Calculated properties

La1 Mn1 O6 Sb1 (P312, #149), (11-20) face, t_film = 5.1 Å / r²SCAN / magnetization M 0.33 μB per atom
Al1 In1 O8 Os2 (P-1, #2) / PBEsol / magnetization M 0.10 μB per atom
Cs2RhF4Cl2 (I4/mmm) / HSE06 / magnetization M 0.11 μB per atom
GdPd2Ge2 (Fmmm) / PBEsol / magnetization M 1.41 μB per atom
Li3MnPt4Sn4 (P-43m) / LDA (remark: not the ground state) / magnetization M 0.30 μB per atom
Co1 Fe2 Ni2 Pt1 (P4mm, #99), (110) face, t_film = 7.3 Å / HSE06 / magnetization M 1.73 μB per atom
MnSi₂ (manganese disilicide), (001) thin film, ~15 Å thick, outermost Si replaced by Au / WC / magnetization M 0.42 μB per atom
Co7 Nb2 (C2/m, #12), (001) face, t_film = 11.7 Å / HSE06 (remark: doubtful: the cells may be in different spin or electronic states, so their differences needn't come from the stated change) / magnetization M 1.19 μB per atom
NaLiMnI2Br2 (C2) / PBEsol / magnetization M 0.71 μB per atom
EuOF (R-3m), (0001) surface, 12.8 Å film / PBEsol / magnetization M 2.00 μB per atom
Al4 Co2 Ru3 Ta1 (Amm2, #38) / PBEsol / magnetization M 0.01 μB per atom
ThSb, (110) film, about 11 Å thick, with Gd for the outermost Th / HSE06 / magnetization M 1.99 μB per atom
Al1 Mn2 Mo1 (Fm-3m, #225), (110) face, t_film = 6.2 Å / PBEsol / magnetization M 0.67 μB per atom
Pt1 Rh8, (110) thin film, t_film ≈ 11 Å, surface ∥ parent {100}_cubic, outermost Rh → Co / EV93 / magnetization M 0.83 μB per atom
CoAs2O6 (P-31m), (11-20) surface, 7.2 Å film / r²SCAN (remark: not the ground state) / magnetization M 0.33 μB per atom
UCu2Si2 (I4/mmm) / r²SCAN / magnetization M 0.53 μB per atom [lab value: saturation moment per atom = 0.31 μB (single crystal, 4.2 K, magnetisation)]
Cs4 O4 Ru1 (I4/m, #87), (100) face, t_film = 12.8 Å / r²SCAN (remark: not the ground state) / magnetization M 0.22 μB per atom
Co1 Sc3 Zn2 (P4/mmm, #123), (110) face, t_film = 4.5 Å / PBEsol / magnetization M 0.00 μB per atom
VSiSb (P4/nmm), (100) surface, 5.3 Å film / HSE06 / magnetization M 0.45 μB per atom
KRbCoF6 (F-43m) / rSCAN / magnetization M 0.56 μB per atom
VMnFeGa (F-43m) / r²SCAN+rVV10 (remark: doubtful) / magnetization M 1.09 μB per atom [lab value: VMnFeGa (alloy, disordered L2_1-type Heusler, Fe/Mn mixed 50:50, Fm-3m): saturation moment per atom = 0.23 μB (5 K, isothermal magnetization)]
Sc2IrCo (Fm-3m), (110) surface, 11.1 Å film / BEEF-vdW / magnetization M 0.11 μB per atom
Fe2PtPd (P4/mmm), (110) surface, 3.8 Å film / HISS (remark: doubtful: the run may have ended in a false, metastable or unconverged electronic or spin state) / magnetization M 1.90 μB per atom
B1 Cr1 F6 In1 (P1, #1) / r²SCAN / magnetization M 0.44 μB per atom